Calculations on Ge-site Sn (Sn_Ge) in CuGeInO4 (Cc) (substitution level 1/4) with hybrid DFT (HSE06) yield a calculated maximum gap around the Fermi energy of 0.921 eV and a calculated E_LUMO − E_HOMO of 0.921 eV.
With r²SCAN+rVV10, we obtain for a neutral interstitial H atom (H_i) in magnesium hafnium oxide MgHf2O5 (Cmc21) (32-atom cell, μi = μi(pure element)) a defect formation enthalpy ΔHf of 1.98 eV.
Calculations on a neutral Cu-on-Zr antisite defect (Cu_Zr) in zirconium copper gallium germanide ZrCuGaGe (P4/nmm) (supercell size: 32 atoms) with DFT (LDA) yield an electronic density of states near the Fermi level (within about 0.4 eV) of 0.478 states/eV per atom.
Experiment gives Fe3Ga (Fm-3m) an ordered moment of 2.5 μB (for Fe). With HISS, we obtain for D019 Fe3Ga (P63/mmc) an electronic density of states near the Fermi level (within about 0.4 eV) of 0.296 states/eV per atom, a spin polarization near the Fermi level of -28.30 % and a highest spin magnetic moment among all atomic sites of 2.976 Bohr magnetons.
Calculations on the (1 1 0) facet of Hf3Fe2Cu intermetallic (P4/mmm) (d_slab = 10.9 Å) with DFT-PBEsol yield an electronic density of states near the Fermi level (within about 0.2 eV) of 0.753 states/eV per atom.
Calculations on Hf2MnPd9 intermetallic (P4/mmm) with MS-B86bl yield an electronic density of states near the Fermi level (within about 0.4 eV) of 0.507 states/eV per atom, a spin polarization near the Fermi level of 5.71 % and a highest spin magnetic moment among all atomic sites of 4.184 Bohr magnetons.
Calculations on SnGe9Si6 (R3m) with DFT (r2SCAN) yield a lattice constant a of 3.985 Å and a c-axis length of 78.21 Å.
With DFT (r2SCAN), we obtain for the (0001) facet of gold antimonide Au2Sb (P63/mmc) (d_slab = 12.8 Å) a surface energy per unit area of 1.15 J/m^2.
Calculations on AlGaIn2S2SeTe (Pm) with DFT-PBEsol yield an electron band mass of 0.31 m_e.
Calculations on Au substituting for Hg in CdHgS2 (Pna21) (1 in 8) with hybrid DFT (HSE06) (remark: doubtful: the run may have ended in a false, metastable or unconverged electronic or spin state) yield a calculated maximum gap around the Fermi energy of 0.844 eV.
Calculations on the lutetium palladium silicide LuPdSi (Fdd2) with DFT (r2SCAN) yield a lattice constant a of 5.680 Å, a b-axis lattice constant of 5.681 Å, a c-axis length of 14.30 Å, a density of 8.908 g/cm^3, a mean nearest-neighbour distance of 2.587 Å and an average distance between Pd and its 3 nearest neighbours of 2.352 Å.
With DFT (r2SCAN), we obtain for a neutral Na vacancy (V_Na) in sodium copper arsenide Na2CuAs (Cmcm) (32-atom cell, μi = μi(pure element)) a defect formation enthalpy ΔHf of 1.65 eV.
Calculations on Nb2SiSSe (P3m1) with HSEsol yield a calculated electronic band gap of 0.00 eV.
With MACE-MPA-0 (machine-learned potential), we obtain for TiPtAl2 intermetallic (P4/mmm) a V/N of 15.3 Å^3/atom.
Calculations on a neutral Ni-on-Cr antisite defect (Ni_Cr) in weberite-type CrF7Na2Ni (supercell size: 44 atoms) with hybrid DFT (HSE06) (remark: not the ground state) yield a calculated maximum gap around the Fermi energy of 4.606 eV, a calculated E_LUMO − E_HOMO of 0.000 eV, a cell spin magnetic moment of 18 Bohr magnetons and a highest spin magnetic moment among all atomic sites of 2.591 Bohr magnetons.
With WC, we obtain for the (110) surface of MnRhPtAl (F-43m) (4.3 Å film) a calculated electronic band gap of 0.00 eV.
With hybrid DFT (HSE06), we obtain for the (1 1 0) facet of CoNi3Cu2 intermetallic (P4mm) (d_slab = 5.2 Å) (remark: doubtful: the cells may be in different spin or electronic states, so their differences needn't come from the stated change) a net spin moment of 0.77 μB per atom.
Calculations on a neutral Sr-on-In antisite defect (Sr_In) (5-fold site) in Sr3In7Ga4 intermetallic (P-1) (28-atom cell, μi = μi(pure element)) with hybrid DFT (HSE06) (remark: doubtful: it includes the strain energy of another functional's geometry) yield a defect formation enthalpy ΔHf of 0.50 eV.
Calculations on Pd-site Co (Co_Pd) (next to 2 Al, 7 Pd and 4 Sc) in Sc2Pd5Al intermetallic (Pbam) (substitution level 1/20) with DFT (r2SCAN) yield a lattice constant a of 5.573 Å, a b-axis lattice constant of 10.91 Å, a c-axis length of 4.102 Å, an average of the 13 shortest interatomic distances from the doping site of 2.808 Å and a change in cell volume per atom of -1.134 %.
Calculations on Rb2OsO2F4 (C2/m) with hybrid DFT (HSE06) yield a ΔEf of -2.04 eV/atom.
Calculations on the (100) surface of Rb4IrO4 (I4/m) (12.2 Å film) with HISS (remark: not the ground state) yield a highest spin magnetic moment among all atomic sites of 1.540 Bohr magnetons.
Calculations on Al-site Ge (Ge_Al) (site 1 of 2) in Al2As6BGa3 (P3m1) (substitution level 1/6) with DFT (r2SCAN) (remark: doubtful) yield a cell spin magnetic moment of 0.376 Bohr magnetons and a highest spin magnetic moment among all atomic sites of 0.059 Bohr magnetons.
With rev-vdW-DF2, we obtain for a neutral Hf-on-Ti antisite defect (Hf_Ti) (14-fold site) in hafnium titanium nitride HfTi4N (P-1) (36-atom cell, μi = μi(pure element)) (remark: doubtful: it includes the strain energy of another functional's geometry) a defect formation enthalpy ΔHf of 0.06 eV.
Calculations on the (1 0 0) facet of barium palladium germanide BaPdGe3 (I4mm) (d_slab = 9.1 Å) with DFT-PBEsol yield a work function of 3.77 eV.